Calculated properties

PBE gives MnAg (Pm-3m, cubic) (remark: not the ground state) a near-Fermi-level density of states (DOS, window half-width ≈ 0.2 eV) of 0.569 states/eV per atom, a ⟨vF⟩ of 6.437 10⁵ m/s, a spin polarization near EF of -43.51 % and a largest local spin magnetic moment μ_spin of 4.140 Bohr magnetons. EAM (force field) gives ordered W0.5Mo0.5Co3 (P-6m2, hexagonal) (+1% uniaxial strain along [11-20]) a V/N of 12.2 Å³ per atom. r2SCAN gives ordered InP0.8As0.2 (I-4, tetragonal) (remark: without LO-TO splitting) a top zone-centre optical mode of 338 cm^-1. PBE gives Rh3Cu3In2 (R-3m, rhombohedral) (on the lattice of Rh3Cu3Al2) a calculated E_gap of 0.00 eV. PET-OMat-S (machine-learned potential) predicts that BaSrCd4Si4 (Cm, monoclinic) (+1% biaxial strain in the (001) plane) has an energy relative to the unstrained structure of 1.404 meV atom⁻¹ and an avg. in-plane stress (+ = tension) of 0.938 GPa. r2SCAN gives InGaNAs (Cm, monoclinic) a mean bond length between the N site and its 4 nearest neighbours of 2.188 Å. As measured, Sn (diamond cubic (alpha-Sn), Fd-3m) has a highest zone-centre phonon of 198 cm⁻¹ (film, 300 K, Raman spectroscopy). PET-OMat-S (machine-learned potential) predicts that alpha-Sn (Fd-3m) (-1.5% biaxial strain in the (001) plane) (remark: without LO-TO splitting) has a top zone-centre optical mode of 183 cm^-1. Experiment gives Cd0.8Zn0.2O (alloy, Fm-3m) an optical gap of 2.52 eV (film, Optical gap). PBEsol gives Cd4ZnO5 (R-3m) (+1.6% biaxial strain in the (0001) plane, other dimensions held) a calculated E_gap of 0.00 eV. PW91 predicts that Mg6ZnS7 (R-3m) has a harmonic average of the effective mass of holes over crystal directions of 0.896 m0. PBEsol+D3(BJ) gives MgS (P3m1) (+1% biaxial strain in the (0001) plane) an energy relative to the unstrained structure of 1.293 meV atom⁻¹ and an avg. in-plane stress (+ = tension) of 0.918 GPa. revPBE gives PtAu (P-6m2, hexagonal) (+0.75% biaxial strain in the (0001) plane) (remark: without LO-TO splitting) a top zone-centre optical mode of 160 cm^-1. PBEsol predicts that In2Ga2P3As (Pmm2, orthorhombic) has an a of 4.020 Å, a unit-cell edge length b of 8.068 Å, a unit-cell edge length c of 5.741 Å, a crystal density of 4.789 g/cm^3, a nearest-neighbor distance averaged over all atoms of 2.428 Å and a shortest Ga nearest-neighbour distance of 2.373 Å. When NiN2O6 (Pa-3) is measured, the volume is 10.85 Å³/atom (diffraction). SevenNet-l3i5 (machine-learned potential) predicts that NiN2O6 (Pa-3, cubic) has a V/N of 11.9 Å³ per atom. MACE-MPA-0+D3(BJ) (machine-learned potential) gives phenacite-type trigermanium tetranitride (+3.6% uniaxial strain along [1-100]) an energy relative to the unstrained structure of 8.564 meV atom⁻¹ and an applied uniaxial stress (σ > 0 for tension) of 6.522 GPa. PBEsol gives CaZn3O4 (I-42m, tetragonal) a harmonic average of the effective mass of holes over crystal directions of 1.062 m0, a Voigt–Reuss–Hill shear modulus of 29.00 GPa, a VRH Young's modulus of 80.74 GPa, a C11 of 152.3 GPa and a C12 of 114.9 GPa. PBE predicts that RuIrSi4 (P4/mmm, tetragonal) (on the lattice of RuCoSi4) has a nearest-neighbor distance averaged over all atoms of 2.383 Å and a mean bond length between the Ir site and its 8 nearest neighbours of 2.404 Å. PBEsol predicts that Sn3STe2 (P-3m1, trigonal) (+2% uniaxial strain along [0001], other dimensions held) has an energy relative to the unstrained structure of 2.435 meV atom⁻¹ and an applied uniaxial stress (σ > 0 for tension) of 1.370 GPa. LDA predicts that a sheet of Zr2TiSe6 has a nearest-neighbor distance averaged over all atoms of 2.565 Å, a distance between the outermost atomic planes of 3.133 Å, an a of 6.248 Å and a mean bond length between the Ti site and its 6 nearest neighbours of 2.544 Å. Experiment gives unstrained BaS (phase not stated) a smallest direct gap of 3.94 eV (2 K, at X). HSE06@PBE predicts that BaS (P63/mmc) (+1.6% uniaxial strain along [1-100]) has a calculated minimum direct band gap of 3.344 eV. PBEsol gives HfO2 (Pca21) (+3% biaxial strain in the (001) plane) a distance from hafnium to the furthest atom in its first coordination sphere of 2.338 Å and a strain perpendicular to the (001) plane of -1.662 %. PBE+U predicts that BaCr2O4 (Pmn21, orthorhombic) has a ΔEf of -2.63 eV per atom. BLYP predicts that ordered CsBr0.5I0.5 (P4/mmm, tetragonal) has a C33 of 22.02 GPa and a C44 of 2.99 GPa. AM05 predicts that PbRuSe4 (Cmmm, orthorhombic) has a near-Fermi-level density of states (DOS, window half-width ≈ 0.4 eV) of 1.214 states/eV per atom and a largest local spin magnetic moment μ_spin of 0.006 Bohr magnetons. PET-MAD-S 1.6 (machine-learned potential) gives Ti2MoCN2 (P3m1, trigonal) a V/N of 9.9 Å³ per atom.